{"compound": "In2P2S2Te5Se", "space_group": "P1", "system": "under uniaxial strain of +0.5% in the [010] direction", "method": "DFT-HSE06", "calculated direct band gap [eV]": 1.432}
{"compound": "YInO3", "space_group": "Pnma", "method": "HLE17", "calculated direct band gap [eV]": 3.691}
{"compound": "BaB2SiTe6", "space_group": "P1", "system": "lattice parameters set to BaB2SiSe6 values", "method": "optB86b-vdW", "calculated direct band gap [eV]": 0.905}
{"compound": "MgCd2WO6", "space_group": "R3", "system": "at a pressure of 7.5 GPa", "method": "DFT-PBEsol", "calculated direct band gap [eV]": 2.672}
{"compound": "CaMg5Sb4", "space_group": "P-3m1", "method": "DFT-HSE06", "calculated direct band gap [eV]": 1.866}
{"compound": "Ag3In2GaO6", "space_group": "C2/m", "method": "DFT-PBEsol", "calculated direct band gap [eV]": 0.420}
{"compound": "InGa3NP2As", "space_group": "Pmm2", "system": "(001) biaxial strain, ε = +1.5%", "method": "DFT-r2SCAN", "calculated direct band gap [eV]": 0.314}
{"compound": "cubic Li3Sb", "system": "(001) plane strained biaxially by +3%, remaining dimensions unchanged", "method": "evGW0@PBEsol", "calculated direct band gap [eV]": 2.822, "experiment": "Li3Sb (Fm-3m): smallest direct gap 3.1 eV (film, optical)"}
{"compound": "SrCa3Te2S2", "space_group": "Cmmm", "system": "(001) biaxial strain, ε = +1.5%", "method": "r2SCANh+SOC", "calculated direct band gap [eV]": 2.638}
{"compound": "tetragonal ZrOS", "method": "TASK", "calculated direct band gap [eV]": 1.566}
{"compound": "In2GaAl3P6", "space_group": "P-4m2", "method": "DFT-PBEsol", "calculated direct band gap [eV]": 1.536}
{"compound": "brookite TiO2", "space_group": "Pbca", "system": "+0.8% uniaxial strain along [001]", "method": "M05-2X", "calculated direct band gap [eV]": 7.363, "experiment": "unstrained TiO2 (brookite, Pbca): band gap 3.0 eV"}